Calculated properties

DFT-HSE06 predicts that BaReF6 in R-3m has a theoretical least direct gap of 5.90 eV.
DFT-HSE06 predicts that Sr11Si4O19 in I-4m2 has a theoretical least direct gap of 3.77 eV.
DFT-HSE06 gives AgAlI3Br in Pnma a theoretical least direct gap of 3.91 eV.
DFT-HSE06 gives Ba2BiInO6 in Fm-3m a theoretical least direct gap of 0.88 eV.
DFT-HSE06 predicts that MgGaAlO4 in Imma has a theoretical least direct gap of 5.30 eV.
HSE06+D3 predicts that Sm2Mg2NiCuBi4 in P3m1 (remark: 4f levels left out) has a theoretical least direct gap of 0.23 eV.
DFT-HSE06 predicts that BiO(NO3) (bismuthyl nitrate) in P2_1/c has a theoretical least direct gap of 4.30 eV and a theoretical band gap with spin-orbit coupling of 3.84 eV.
DFT-HSE06 predicts that Ba3Ga3Ge2NbO14 in P321 has a theoretical least direct gap of 5.14 eV.
DFT-HSE06 predicts that Y4N2Te3 in P2_1/c has a theoretical least direct gap of 2.43 eV and a theoretical band gap with spin-orbit coupling of 2.20 eV.
DFT-HSE06 gives TaSbO4 in P2_1/c a theoretical least direct gap of 4.41 eV and a density of 7.02 g/cm³. As measured, TaSbO4 (stibiotantalite, Pna21) has a density of 7.53 g/cm³ (calculated from X-ray cell). As measured, TaSbO4 (Pna21) has a band gap of 3.7 eV (powder, diffuse reflectance).
DFT-HSE06 gives Ba2MnTiO6 in R3m a theoretical least direct gap of 3.64 eV.
DFT-HSE06 predicts that Be3SiPS2Cl3 in Fmm2 has a theoretical least direct gap of 4.07 eV.
DFT-HSE06 predicts that RbKPdTeO5 in P2_1/m has a theoretical least direct gap of 3.54 eV.
DFT-HSE06 gives SrLaAsS in R3m a theoretical least direct gap of 1.59 eV.
DFT-HSE06 gives GaAlS3 in Cc a theoretical least direct gap of 3.45 eV.
DFT-HSE06 predicts that ZnGe2F6 in Pmn2_1 has a theoretical least direct gap of 5.86 eV and a theoretical band gap with spin-orbit coupling of 5.78 eV.
DFT-HSE06 predicts that Nb3F7 in I4/mmm has a theoretical least direct gap of 1.78 eV and a theoretical band gap with spin-orbit coupling of 1.71 eV.
DFT-HSE06 predicts that HfSn2O4 in P2_1/c has a theoretical least direct gap of 1.39 eV.
DFT-HSE06 gives KMnW2O8 in P-1 a theoretical least direct gap of 2.97 eV.
DFT-HSE06 gives AgBi2TaTe2O10 in P-1 a theoretical least direct gap of 4.00 eV, a theoretical band gap with spin-orbit coupling of 3.50 eV, a density of 7.52 g/cm³ and an energy above competing phases of 67 meV/atom.
DFT-HSE06 gives InTeCl (indium telluride chloride) in P2_13 a theoretical least direct gap of 2.24 eV.
DFT-HSE06 gives MgBeAlSi2P5 in P1 a theoretical least direct gap of 2.34 eV, a density of 2.36 g/cm³ and an energy above competing phases of 43 meV/atom.
DFT-HSE06 predicts that Sr3Cr2Ge3O12 in Ia-3d has a theoretical least direct gap of 4.88 eV.
DFT-HSE06 gives Sc2Ge2O7 (scandium pyrogermanate) in Fd-3m a theoretical least direct gap of 5.70 eV.